DFT (LDA) gives MgHg3Se2Te2 (space group P3m1) (remark: doubtful: it includes the strain energy of another functional's geometry) an E_form of -0.36 eV per atom. DFT-PBEsol gives tetragonal ordered PtGe0.5Si0.5 (space group P4/mmm) an E_form of -0.21 eV per atom. WC gives trigonal NiCuIn (space group P3m1) (remark: doubtful: it includes the strain energy of another functional's geometry) an E_form of 0.17 eV per atom. PET-OMat-S (machine-learned potential) predicts that tetragonal Ge2Zn2SeTe3 (space group P4/mmm) has an E_form of -0.16 eV per atom. DFT-PBE gives monoclinic Mn2PCl (space group Cm) an E_form of -0.44 eV per atom. DFT-PBE predicts that LaBa2NbO6 (space group P4/mmm) has an E_form of -2.83 eV per atom. MACE-MPA-0 (machine-learned potential) gives MoRuN (space group I-4m2) an E_form of 0.01 eV per atom. Experiment gives CdS (F-43m) a formation enthalpy of -0.7651 eV/atom (powder, 298 K, oxide melt drop solution calorimetry). MS2 gives zinc-blende CdS (space group F-43m) (remark: doubtful: it includes the strain energy of another functional's geometry) an E_form of -0.65 eV per atom.